DFT results

[DFT (PBEsol)] Mo₂V₂C₃ (molybdenum vanadium carbide) (R3m, #160), under an applied pressure of 16 GPa: volume = 9.8 Å³ per atom
[DFT-LDA] W₂Fe₃As (tungsten iron arsenide) (P6₃/mmc, #194), parallel spin alignment (remark: doubtful): volume = 12.1 Å³ per atom
[r2SCAN+D3(BJ)] ZrSn₃TeS₇ (Pm, #6): volume = 24.5 Å³ per atom
[PET-OMat-S (machine-learned potential)] Sr₂MnMoO₆ (strontium manganese molybdenum oxide) (I4/m, #87): volume = 13.2 Å³ per atom [experiment: Sr2MnMoO6 (P21/c): volume 12.81 Å³/atom (diffraction)]
[WC] NbRu₃O₈ (niobium ruthenium oxide) (C2/m, #12), under an applied pressure of 10 GPa: volume = 10.4 Å³ per atom
[DFT (PBEsol)] Au2Ag6Sb (Immm): volume = 17.6 Å³ per atom
[DFT (r2SCAN)] In7Ge5 (Pmm2): volume = 23.4 Å³ per atom
[HSE12s] MgLa₃N (magnesium lanthanum nitride) (Pmmm, #47), under biaxial strain of -3% in the (010) plane: volume = 27.4 Å³ per atom